Calculated properties

LDA gives Si2CGe [Cm] (-0.5% biaxial strain in the (001) plane) a calculated Eg of 0.00 eV.
PBE predicts that LaLuAl2O6 [#164] has a calculated Eg of 3.45 eV.
LDA predicts that GaAlB2P4 [#25] has a calculated Eg of 0.00 eV.
PBE gives Ag3Cd [#58] (biaxially strained by +0.5% in the (100) plane) a calculated Eg of 0.00 eV.
PBE0@PBE gives 2H-GaP a calculated Eg of 2.70 eV. Experimentally, GaP (wurtzite, P63mc) has a band gap of 2.13 eV (nanostructure, 4 K).
revTPSS gives beta-Nb2N [#162] (biaxially strained by -2.4% in the (0001) plane) a calculated Eg of 0.00 eV. Measurements on unstrained Nb2N (phase not stated) find a band gap of 0 eV (a metal, no gap).
r2SCAN gives TiSn2Se6 [#148] a calculated Eg of 0.00 eV.
revTPSS predicts that SnSi9 [#119] has a calculated Eg of 0.23 eV.
LDA (VWN) predicts that NiAl6 [#139] has a calculated Eg of 0.00 eV.
HSE06 gives PbCdSSe [#186] (-2.25% [0001] uniaxial strain) a calculated Eg of 1.83 eV.
rev-vdW-DF2 predicts that graphite (C) [#194] (biaxially strained by +1% in the (0001) plane) has a calculated Eg of 0.00 eV. Measurements on unstrained C (graphite, P63/mmc) find a band gap of 0.0 eV (0 K).
HSE06@PBE gives InGaAl2AsP2Sb [Pm] (+2.25% shear strain between [001] and [010]) a calculated Eg of 0.93 eV.
PBE0 predicts that ScGa2In3N6 [C2/m] (+3% uniaxial strain along [001]) has a calculated Eg of 2.59 eV.
BLYP gives Sn3SrNb2O9 [#164] a calculated Eg of 2.29 eV.
HSE06@PBE predicts that Ge3SiO8 [#3] ([100] axis strained by +4.5%, remaining dimensions unchanged) has a calculated Eg of 3.38 eV.
PBEsol predicts that hexagonal Na3Sb [P63/mmc] (at 8 GPa) has a calculated Eg of 1.08 eV. Experiment gives Na3Sb (hexagonal, P63/mmc) a band gap of 1.1 eV (n-type photocathode).
PBEsol gives PbGe2Se3 [#164] a calculated Eg of 0.00 eV.
TPSS gives Cu2IrGa [#225] (at p = 10 GPa) a calculated Eg of 0.00 eV.
PBE predicts that alpha-MoTe2 has a calculated Eg of 0.72 eV. Measurements on MoTe2 (P63/mmc) find a band gap of 0.88 eV (2H, 300 K, infrared measurement at ambient conditions).
HSEsol gives GeBi2Sb2Se7 [#156] (remark: doubtful: the step to a band edge, which was taken from another method's bands, may not hold here) a calculated Eg of 0.38 eV.
GLLB-SC predicts that Al2SeS [P3m1] (+4.5% biaxial strain in the (0001) plane, other dimensions held) has a calculated Eg of 2.32 eV.
B3PW91 predicts that Cd2SeTe [#160] has a calculated Eg of 1.12 eV.
LDA gives a 2D sheet of Fe4Se3Te (remark: doubtful) a calculated Eg of 0.00 eV.
PBE0@PBE gives CuAu-ordered Ga2AsP [#115] (biaxially strained by +3% in the (001) plane) a calculated Eg of 1.74 eV. When unstrained Ga2AsP (alloy, F-43m) is measured, the band gap is 2.0 eV (300 K).
LAK gives WAl5 [P6322] (+1.6% uniaxial strain along [0001]) a calculated Eg of 0.00 eV.
PBE+D3(BJ) gives GeF2 [#62] (biaxially strained by -0.75% in the (001) plane) a calculated Eg of 4.15 eV.
HSE06 predicts that Cs2SnI6 [#225] (-1% [001] uniaxial strain) has a calculated Eg of 0.96 eV.
PBEsol gives Mg4SnSiO8 [#12] a calculated Eg of 2.87 eV.
PBE gives CuAl3 [#166] (biaxially strained by +1% in the (11-20) plane) a calculated Eg of 0.00 eV.
HSE06 gives a sheet of MoS2 (+1% uniaxial strain in its plane, at right angles to a shortest lattice vector) a calculated Eg of 2.08 eV.
PBE0@PBE gives Mo2SSe3 [P3m1] a calculated Eg of 1.77 eV.
LDA predicts that RuPdNi2Ge4 [#6] (+1.5% biaxial strain in (001), no Poisson relaxation) has a calculated Eg of 0.00 eV.